DFT results

With GGA-PBEsol, we obtain for Hf3Zr3PtPd [R-3, #148] (superlattice, 2/2 stacking) an E_form of -0.44 eV atom⁻¹.
With PET-OMat-S (machine-learned potential), we obtain for InAl2PSb2 [Imm2] an E_form of -0.23 eV atom⁻¹.
With RPA@r2SCAN, we obtain for NbPd [P4/nmm, #129] an E_form of -0.33 eV atom⁻¹.
With GGA-PBEsol, we obtain for GdCu2 [Imma, #74] an E_form of -0.23 eV atom⁻¹.
With r²SCAN, we obtain for Y6PdPtZn4 [Pmmm, #47] (superlattice, 1/1 stacking) an E_form of -0.66 eV atom⁻¹.
Calculations on Co2NiAl [Fm-3m] with TM (remark: doubtful: it includes the strain energy of another functional's geometry) yield an E_form of -0.23 eV atom⁻¹.
With WC, we obtain for Al2PSb [R-3m, #166] (remark: doubtful: it includes the strain energy of another functional's geometry) an E_form of -0.18 eV atom⁻¹.
Calculations on TaTiCo2 [P4/mmm] (1 + 1 superlattice) with MS-PBEl (remark: doubtful) yield an E_form of -0.39 eV atom⁻¹.
Calculations on TaNbN2 [Pbcm, #57] (superlattice, 2/2 stacking) with HSE yield an E_form of -1.24 eV atom⁻¹.
With LDA, we obtain for MgTiIrZn [F-43m, #216] an E_form of -0.46 eV atom⁻¹.
With LDA, we obtain for CsKRbAu3As2 [R-3m, #166] (superlattice, 2/2 stacking) (remark: doubtful: it includes the strain energy of another functional's geometry) an E_form of -0.45 eV atom⁻¹.
With SevenNet-l3i5 (machine-learned potential), we obtain for yttrium tantalate (YTaO4) [Cmc2_1, #36] an E_form of -3.18 eV atom⁻¹. Measurements on YTaO4 (M' monoclinic, P2/c) find a formation enthalpy of -3.571 eV/atom (powder, 298 K, oxide melt solution calorimetry with literature oxide enthalpies).
With r²SCAN, we obtain for TaTiCo6 [P4/nmm, #129] (superlattice, 2/2 stacking) (remark: doubtful: it includes the strain energy of another functional's geometry) an E_form of -0.11 eV atom⁻¹.
Calculations on Zr3GaN [Cmcm, #63] with r²SCAN yield an E_form of -1.21 eV atom⁻¹.
Calculations on BaSrFeRuO6 [F-43m, #216] (superlattice, 1/1 stacking) with LAK (remark: not the ground state; doubtful: it includes the strain energy of another functional's geometry) yield an E_form of -2.30 eV atom⁻¹.
With GGA-PBEsol, we obtain for ReAuGa2 [Pmma, #51] an E_form of 0.06 eV atom⁻¹.
Calculations on dizirconium carbide (Zr2C) [P-3m1, #164] with RPA@r2SCAN yield an E_form of -0.68 eV atom⁻¹.
Calculations on Ti2Ni [I4/mmm] with GGA-PBEsol yield an E_form of -0.31 eV atom⁻¹. In the lab, Ti2Ni (Fd-3m) shows a formation enthalpy of -83.68 kJ/mol (298 K).
With SCAN, we obtain for AgAu2InBi2 [P-4m2] (remark: doubtful: it includes the strain energy of another functional's geometry) an E_form of -0.06 eV atom⁻¹.
Calculations on YCu3P2 [P-3m1] with WC (remark: doubtful: it includes the strain energy of another functional's geometry) yield an E_form of -0.62 eV atom⁻¹.
Calculations on Sr2CeZrN4 [P2/m, #10] (superlattice, 1/1 stacking) with r²SCAN yield an E_form of -1.51 eV atom⁻¹.
With HSE, we obtain for Co2NiCuIn4 [Pmm2, #25] (remark: doubtful) an E_form of -0.04 eV atom⁻¹.
Calculations on ZrTiMn2Co2 [Imm2] (1 + 1 superlattice) with mBEEF (remark: doubtful: it includes the strain energy of another functional's geometry) yield an E_form of -0.19 eV atom⁻¹.
Calculations on NiPtGe4 [P2_12_12, #18] (superlattice, 2/2 stacking) with GGA-PBEsol yield an E_form of -0.29 eV atom⁻¹.
Calculations on BaSrNi2Zn2Si4 [C222, #21] with LDA (remark: doubtful: it includes the strain energy of another functional's geometry) yield an E_form of -0.42 eV atom⁻¹.
Calculations on ceria (CeO2) [Fm-3m] with r²SCAN yield an E_form of -3.72 eV atom⁻¹. Experimentally, CeO2 (Fm-3m) has a formation enthalpy of -1088.7 kJ/mol (298 K).
Calculations on TaSnS3Se [Pmc2_1, #26] with r2SCAN+rVV10 yield an E_form of -0.65 eV atom⁻¹.
Calculations on CeZrS4 [P4/nmm, #129] (superlattice, 2/2 stacking) with r²SCAN yield an E_form of -1.76 eV atom⁻¹.
With optB88-vdW, we obtain for CuPdSn [I4/mmm, #139] (remark: doubtful: it includes the strain energy of another functional's geometry) an E_form of -0.25 eV atom⁻¹.
With optB88-vdW, we obtain for HfTiCr4 [F-43m, #216] (superlattice, 1/1 stacking) an E_form of -0.10 eV atom⁻¹.
Calculations on LaSc3As4 [Cmmm, #65] with BEEF-vdW (remark: doubtful: it includes the strain energy of another functional's geometry) yield an E_form of -1.33 eV atom⁻¹.
With r²SCAN, we obtain for TaTiNb4Mo6 [Cmmm, #65] (superlattice, 1/1 stacking) an E_form of -0.13 eV atom⁻¹.